Calculations on Mg2CaBa3 in P4/mmm with GGA-PBEsol yield a bulk modulus of 15 GPa.
With r²SCAN+D4, we obtain for MgLi2Cl2Br2 in Cmmm a cell volume per atom of 21.1 A^3/atom.
Calculations on Y3Sc2Ga2N7 in R-3m with GGA-PBEsol yield a bulk modulus of 190 GPa.
With GGA-PBEsol, we obtain for L12 TiCo3 in Pm-3m (remark: doubtful: the run may have ended in a false, metastable or unconverged electronic or spin state) a cell volume per atom of 11.2 A^3/atom. Experimentally, it has a volume of 11.80 Å³/atom (diffraction).
With HSE06, we obtain for TaZrMg2N4 in P2/m a DOS near EF (about ±0.2 eV) of 0.168 states/eV per atom.
With r²SCAN, we obtain for TaGe2 in I4/mcm a computed band-gap energy of 0.00 eV. When TaGe2 (phase not stated) is measured, the band gap is 0 eV (metallic, no gap).
With OFR2, we obtain for AlCo3Ti2 in Cmmm a net magnetic moment μ of 0.33 μB/atom.
Calculations on CrZr2N in R-3m with optB86b-vdW+SOC yield a net magnetic moment μ of 0.81 μB/atom.
Calculations on La2C in P-3m1 with r²SCAN-L yield an E_form of -0.26 eV/atom.
With GGA-PBEsol, we obtain for lithium zinc phosphide in P6_3mc a Debye temperature (elastic) of 471.6 K.
With B1WC, we obtain for In2CuAsSe2 in I-4m2 (under biaxial strain of -1.5% in the (001) plane) a computed band-gap energy of 0.39 eV.
Calculations on TiAl2Si in Cmcm (on the lattice of ZrAl2Si) with GGA-PBEsol yield a computed band-gap energy of 0.00 eV.
Calculations on Fe2MnSi3 in Cmmm (keeping the MnFe2Ge3 lattice) with r²SCAN yield a DOS near EF (about ±0.2 eV) of 0.473 states/eV per atom, a spin polarisation near the Fermi level of 19.04 % and a maximum atom-resolved spin moment of 2.700 μB.
Calculations on Ti2ZrYP2 in I4mm (keeping the ScZrTi2P2 lattice) with r²SCAN yield a lowest ω_opt(Γ) (< 0 if imaginary) of 160.2 cm⁻¹.
With SevenNet-l3i5 (machine-learned potential), we obtain for TlLa2MgN in P4/mmm (remark: without LO-TO splitting) a highest Γ-point phonon frequency of 366 cm⁻¹.
With revTPSS, we obtain for Ga2PtBa in R-3m (remark: doubtful: it includes the strain energy of another functional's geometry) an E_form of -0.66 eV/atom.
Calculations on BiLi3Se3S in Cm with rev-vdW-DF2 yield a cell volume per atom of 25.2 A^3/atom.
With PET-OMAD-S+D3(BJ) (machine-learned potential), we obtain for AgScTe2 in R3m an E_form of -0.71 eV/atom.
With GGA-PBEsol, we obtain for CuLa3N3 in P4/mmm a DOS near EF (about ±0.2 eV) of 0.217 states/eV per atom, a Voigt–Reuss–Hill shear modulus of 63.58 GPa, a Hill Young's modulus EH of 162.9 GPa, an elastic modulus C11 of 202.4 GPa, an elastic modulus C12 of 88.67 GPa and an elastic modulus C13 of 63.26 GPa.
With SCAN, we obtain for LiAlSe2 in R-3m a cell volume per atom of 18.7 A^3/atom.
Calculations on Li2LaGaO4 in I-42m with r²SCAN (remark: without LO-TO splitting) yield a highest Γ-point phonon frequency of 628 cm⁻¹.
With GGA-PBEsol, we obtain for MgZnTe2 in P-4m2 a total (electronic + ionic) dielectric constant of 9.7.
Calculations on SnAlPd in F-43m with r²SCAN yield a lowest ω_opt(Γ) (< 0 if imaginary) of 174.0 cm⁻¹.
Calculations on Ba2FrF5 in I4/mmm with r²SCAN yield an electron band mass of 0.46 m0.
With r²SCAN, we obtain for rhombohedral perovskite potassium niobate (under biaxial strain of +2% in the (0001) plane) (remark: without LO-TO splitting) a highest Γ-point phonon frequency of 586 cm⁻¹. Experimentally, unstrained KNbO3 (R3m) has a highest zone-centre phonon of 600 cm⁻¹ (A1(TO) frequency).
With BEEF-vdW, we obtain for TiNb2Sb in P42/mmc a DOS near EF (about ±0.2 eV) of 1.325 states/eV per atom.
With rVV10, we obtain for PdTa2 in P4/nmm ([001], [100] shear strain component = +0.75%) a DOS near EF (about ±0.2 eV) of 0.824 states/eV per atom.
Calculations on Pt2Ni4Al3Ge3 in I4/mmm with r²SCAN+rVV10 yield a cell volume per atom of 12.9 A^3/atom.
With EAM (force field), we obtain for Ag3Pt5 in Cmmm a Voigt–Reuss–Hill shear modulus of 59.74 GPa, a Hill Young's modulus EH of 164.6 GPa, a ν_VRH of 0.378, a polycrystalline longitudinal sound velocity of 4.134 km/s, a polycrystalline shear wave velocity of 1.833 km/s and a Debye temperature (elastic) of 248.8 K.
Calculations on Mg2CdZnS4 in Cm with GGA-PBEsol yield a cell volume per atom of 22.2 A^3/atom.
With GGA-PBEsol, we obtain for HgZnMg2S4 in P-42m a Debye temperature (elastic) of 263.7 K.
Calculations on SnMg2SiAs4 in I-4 with BEEF-vdW yield a Debye temperature (elastic) of 285.5 K.